Computed values

Crystal & Symmetry & Method & Remark & ΔH$_{f}$ [eV per atom] & measured \\
\hline
Hf2MoTiN4 & I4/mmm & rev-vdW-DF2 & doubtful: it includes the strain energy of another functional's geometry & -1.6 & - \\
TaVN$_{2}$ & P$\bar{6}$m2 & rVV10 & - & -1.2 & - \\
Mg$_{3}$BiAs & C2/m & GGA-PBEsol & - & -0.4 & - \\
MgHgSeTe & R3m & PET-OMAD-S (machine-learned potential) & - & -0.6 & - \\
rhombohedral GeTe & - & SCAN & - & 0.0 & formation enthalpy = -7.8 kcal/mol (298 K) \\
Na$_{2}$LiCo$_{3}$O$_{6}$ & C2/m & GGA-PBEsol & - & -1.4 & - \\
rhombohedral YOF & - & GGA-PBEsol & - & -4.0 & formation enthalpy = -1235 kJ/mol (powder, 298 K, oxide melt drop solution calorimetry) \\
Na$_{4}$IF$_{3}$ & Pm$\bar{3}$m & r²SCAN & doubtful: it includes the strain energy of another functional's geometry & -2.2 & - \\
NaZnAs & F-43m & AM05 & - & -0.2 & - \\
BAlNP & Pmm2 & r²SCAN & - & -0.4 & - \\
rock-salt ZrN & Fm$\bar{3}$m & r²SCAN & - & -1.9 & formation enthalpy = -87 kcal/mol, or -1.89 eV/atom (298 K) \\
LiAgGe & P6$_{3}$/mmc & r²SCAN & - & -0.1 & - \\
CaSi$_{2}$Ge$_{2}$ & P$\bar{3}$m1 & revPBE+D3(BJ) & - & -0.2 & - \\
Ti3Pt & Pm-3n & GGA-PBEsol & - & -0.7 & - \\
famatinite-type In$_{0.25}$Ga$_{0.75}$P & - & PET-OMAD-S (machine-learned potential) & - & -0.3 & - \\
NaNCO & R3m & WC & - & -1.0 & formation enthalpy = -405 kJ/mol (298.15 K, critically evaluated thermochemical data) \\